HSE06 run on VPdGa (F-43m) finished: calculated minimum direct energy gap = 0.75 eV
HSE06 run on BaCa2F6 (Immm) finished: calculated minimum direct energy gap = 8.95 eV, density = 3.91 g/cm^3, ΔE vs. competing phases = 51 meV per atom
r2SCAN+rVV10 run on MgTi2I6 (R-3m) finished: calculated minimum direct energy gap = 0.95 eV
HSE06 run on Cs2MnO2 (I4/mmm) finished: calculated minimum direct energy gap = 2.11 eV, density = 4.19 g/cm^3
HSE06 run on NaTl2MoF6 (Fm-3m) finished: calculated minimum direct energy gap = 2.90 eV
HSEsol run on SiS2 (Pnma) finished: calculated minimum direct energy gap = 3.09 eV, density = 2.32 g/cm^3, ΔE vs. competing phases = 62 meV per atom; vs measured: SiS2 (orthorhombic, Ibam): density = 2.04 g/cm³
HSE06 run on AgNbO3 (Cmcm) finished: calculated minimum direct energy gap = 2.42 eV; vs measured: AgNbO3 (Pbcm): band gap = 2.8 eV (polycrystal, UV-vis absorption)
HSE06 run on Bi3O2S3 (I4/mmm) finished: calculated minimum direct energy gap = 0.84 eV
HSE06 run on double perovskite Sr2MgOsO6 finished: calculated minimum direct energy gap = 0.91 eV, density = 6.61 g/cm^3
HSE06 run on CuAuI4 (P2/c) finished: calculated minimum direct energy gap = 0.78 eV, density = 5.54 g/cm^3, ΔE vs. competing phases = 17 meV per atom
HSE06 run on Rb2ZnFe2S4 (P42/nnm) finished: calculated minimum direct energy gap = 2.80 eV
HSE06 run on Rb2AgRhCl6 (Fm-3m) finished: calculated minimum direct energy gap = 2.29 eV
HSE06 run on PbSe (R3) finished: calculated minimum direct energy gap = 1.25 eV; vs measured: PbSe (rocksalt, Fm-3m): smallest direct gap = 0.29 eV (300 K, direct)
r2SCANh run on Ba2CaWO6 (I4/m) finished: calculated minimum direct energy gap = 4.20 eV, calculated fundamental gap including spin–orbit effects = 4.16 eV, density = 6.70 g/cm^3, ΔE vs. competing phases = -70 meV per atom; vs measured: optical gap = 3.6 eV (at room temperature, from the onset of optical absorption), band gap = 3.6 eV (powder, diffuse reflectance)
HSE06+D3 run on CuHgSeI (Pmma) finished: calculated minimum direct energy gap = 1.87 eV, density = 7.17 g/cm^3, ΔE vs. competing phases = 13 meV per atom
HSE06 run on CsAu2Sb (P6222) finished: calculated minimum direct energy gap = 1.90 eV, density = 5.79 g/cm^3, ΔE vs. competing phases = -59 meV per atom
r2SCAN+U run on BeNi2F9 (P1) finished: calculated minimum direct energy gap = 0.96 eV
HSE06 run on LuScSnI2 (P2/m) finished: calculated minimum direct energy gap = 0.22 eV
PBE run on TmBr3 (R-3) (remark: 4f levels left out) finished: calculated minimum direct energy gap = 4.42 eV
HSE06 run on Tl6GeI10 (P-31c) finished: calculated minimum direct energy gap = 1.63 eV
r2SCAN+rVV10 run on rutile HfO2 (P42/mnm) finished: calculated minimum direct energy gap = 4.53 eV; vs measured: HfO2 (phase not stated): smallest direct gap = 5.9 eV
HSE06 run on BiB2O3F3 (Cm) finished: calculated minimum direct energy gap = 5.99 eV, density = 5.70 g/cm^3, ΔE vs. competing phases = 45 meV per atom
r2SCAN run on Sr2Be3O5 (P-6), without spin polarization finished: calculated minimum direct energy gap = 3.61 eV
HSE06 run on ThRuTe (F-43m) finished: calculated minimum direct energy gap = 1.10 eV